With PBEsol, we obtain for the (0001) surface plane of Pt$_{2}$Ga$_{3}$ in #164 (5.3 Å film) a computed E$_{gap}$ of 0.0 eV.

Calculations on the (10-10) surface plane of NiAs-type SnCu (14.1 Å film) with r2SCAN (remark: doubtful: it includes the strain energy of another functional's geometry) yield a surface formation energy of 0.9 J m⁻².

With r2SCAN+rVV10, we obtain for Cs2SiCl6 in Fm-3m (remark: doubtful) a direction-averaged hole mass m$_{h}$ (harmonic mean) of 2.310 m₀.

Calculations on the (100) surface of B3Sb2As in Imm2 (3.6 Å film) with LDA (remark: doubtful: it includes the strain energy of another functional's geometry) yield a surface formation energy of 1.2 J m⁻².

With r2SCAN, we obtain for a neutral Ge-on-Sn antisite defect in SnGeO$_{4}$ in #30 (24-atom cell, from the pure elements) (remark: doubtful: it includes the strain energy of another functional's geometry) a formation energy of 0.6 eV.

With RPBE, we obtain for a neutral Ba monovacancy in Ba$_{2}$PbTiO$_{6}$ in #8 (30-atom cell) (remark: doubtful) a total spin magnetic moment of the cell of 2 μ_B.

With r2SCAN, we obtain for the (10-10) surface plane of AgLiCl$_{2}$ in #166 (6.5 Å film) an electron affinity (EA) of 4.4 eV.

Calculations on Bi2LaFeO6 in R3 with r2SCAN (remark: doubtful: it includes the strain energy of another functional's geometry) yield a mixing energy relative to BiFeO$_{3}$ and BiLaO$_{3}$ in the R3c structure of 58.60 meV per atom.

Experiment gives Mg3As2 (Pn-3m) a volume of 22.70 Å³/atom (diffraction). Calculations on magnesium arsenide (Mg$_{3}$As$_{2}$) in #224 with rSCAN yield an average volume per atom of 23 A^3/atom.

Calculations on a neutral As monovacancy (site 1 of 6) in InGa$_{4}$AlAs$_{6}$ in #156 (36-atom cell) with PBEsol (remark: doubtful) yield a total spin magnetic moment of the cell of 0.249 μ_B and a highest spin moment of any atom of 0.021 μ_B.

In experiments on bulk YN (Fm-3m), the band gap is 1.5 eV. With HSE06@PBE, we obtain for the (110) surface of rock-salt YN in Fm-3m (6.9 Å film) a computed E$_{gap}$ of 1.9 eV.

With r2SCAN+D3(BJ), we obtain for a sheet of BiSbSeTe2 in C2/m (2 layers) a mean NN distance of 2.967 Å, a distance between the outermost atomic planes of 17.41 Å and a mean interlayer distance of 10.26 Å.

Calculations on MgCu2-type ZrZn$_{2}$ with AM05 (remark: doubtful) yield a mean density of states in a window of roughly ±0.4 eV centred on E$_{F}$ of 0.943 states/eV per atom.

Calculations on Hf$_{5}$Zr$_{2}$N$_{7}$ in #71 with PET-OMat-S (machine-learned potential) yield a G$_{Hill}$ of 134.1 GPa, a VRH-averaged elastic modulus E of 341.0 GPa and a Poisson's ratio (Hill) of 0.271.

Calculations on lithium thioindate (LiInS$_{2}$) in #160 with PBEsol yield a direction-averaged hole mass m$_{h}$ (harmonic mean) of 0.792 m₀.

With PBE+D3(BJ), we obtain for a neutral Se-on-W antisite defect in 2H-tungsten diselenide (24-atom cell) (remark: doubtful) a total spin magnetic moment of the cell of 0.118 μ_B and a highest spin moment of any atom of 0.057 μ_B.